| Formula | Space group | Case | Functional | Remark | Result | measured |
|---|---|---|---|---|---|---|
| IrPt3 | Pm-3m, No. 221 | - | PET-OMAD-S (machine-learned potential) | - | ΔH_f 0.06 eV atom⁻¹ | - |
| YbTe | Fm-3m, No. 225 | (001) surface, thickness t = 9.3 Å | r2SCAN | - | workfunction 2.84 eV | - |
| ScAgO2 | P63/mmc | neutral Sc vacancy, 32-atom cell, from the pure elements | r2SCAN | doubtful: it includes the strain energy of another functional's geometry | E_form 13.48 eV | - |
| L10 FePt | P4/mmm | (101) surface, 10.9 Å film | PBE | - | DOS near E_F (about ±0.2 eV) 0.819 states/eV per atom; spin polarisation near the Fermi level -51.39 %; maximum local spin moment 2.915 μ_B | - |
| Ni3In2Sb2 | C2/m, No. 12 | (001) surface, thickness t = 15.4 Å | r2SCAN | - | calculated E_gap 0.00 eV | - |
| YScAlN3 | P3m1, No. 156 | (11-20) surface, thickness t = 4.8 Å | PBE | - | electron affinity (EA) 2.54 eV | - |
| ordered Sn0.25Ge0.125Si0.625 | Pm, No. 6 | neutral Cu interstitial defect (Cu_i), 32-atom supercell, referenced to the pure elements | PET-OMAD-S (machine-learned potential) | - | E_form 1.17 eV | - |
| WMoSeTe3 | P3m1 | - | rev-vdW-DF2 | - | unit-cell edge length a 3.474 Å; c-axis length 13.84 Å | - |
| T2-MgAl2C2 | P-3m1, No. 164 | (10-11) surface, thickness t = 7.9 Å | GLLB-SC | - | calculated E_gap 2.99 eV | - |
| C15 YIr2 | - | - | r2SCAN | doubtful: the average over energy may be far from the value at the Fermi level itself, and can even change the other way | DOS near E_F (about ±0.4 eV) 0.704 states/eV per atom | - |
| SrPd2Ge2 | I4/mmm, No. 139 | Si dopant on a Ge site (Si_Ge), 1 of 10 replaced | PBEsol | - | substitutional energy -0.14 eV | - |
| ordered Ge0.125Si0.875 | Pm, No. 6 | P dopant on a Si site (P_Si) (site 7 of 7), 1 of 28 replaced | PBE | - | substitutional energy 0.27 eV | - |
| L10 CoPt | - | - | PBEsol | - | atomic volume 13.0 A^3/atom | volume = 13.34 Å³/atom (diffraction) |
| TlSbSn2O6 | Amm2 | - | PBEsol | - | unit-cell edge length a 8.125 Å; lattice constant b 5.761 Å; c-axis length 5.890 Å; crystallographic density D_x 7.946 g cm⁻³; mean nearest-neighbour distance 2.102 Å; smallest interatomic separation 2.013 Å | - |
| Al3PN2 | Cmc2_1, No. 36 | (110) surface, thickness t = 15.1 Å | LDA | - | calculated E_gap 2.26 eV | - |
| RuCo2NiSi8 | P4/mmm | Ga substituting for Co, 1 in 4 | r2SCAN | - | DOS near E_F (about ±0.4 eV) 0.248 states/eV per atom | - |
| MgNiO2 | R-3m | neutral Mg vacancy, 28-atom cell | LDA | - | cell spin magnetic moment 12 μ_B; maximum local spin moment 1.483 μ_B | - |
| 4H-Ge | P63/mmc | neutral Ge vacancy (site 1 of 2), 32-atom cell, from the pure elements | PET-MAD-S 1.6 (machine-learned potential) | - | E_form 2.48 eV | - |
| Ir2PtNiSi4 | Pm, No. 6 | Sb dopant on a Si site (Sb_Si) (site 2 of 4), 1 of 16 replaced | vdW-DF2 | - | DOS near E_F (about ±0.4 eV) 0.266 states/eV per atom | - |
| rock-salt ZrN | - | (001) surface, thickness t = 4.6 Å | PBE | - | workfunction 2.58 eV | ZrN (Fm-3m): work function = 3.9 eV |
| ordered Zr0.5Ti0.5Sn | Pmn2_1, No. 31 | (100) surface, thickness t = 8.5 Å | r2SCAN | - | DOS near E_F (about ±0.2 eV) 0.709 states/eV per atom | - |
| PtCu5 | P-3m1, No. 164 | (10-10) surface, thickness t = 6.8 Å | PET-OMat-S (machine-learned potential) | - | surface energy γ 1.63 J/m² | - |
| Y2Al3As2 | - | (001)-oriented film, slab thickness of about 14 Å, indexed in the ordered cell, As atoms nearest the surface replaced with Sb | PW91 | - | DOS near E_F (about ±0.2 eV) 0.321 states/eV per atom | - |
| ordered GaTe0.5Se0.5 | R3m, No. 160 | nanosheet, layer count 3 | r2SCAN+D3(BJ) | doubtful | ionization energy 4.66 eV | - |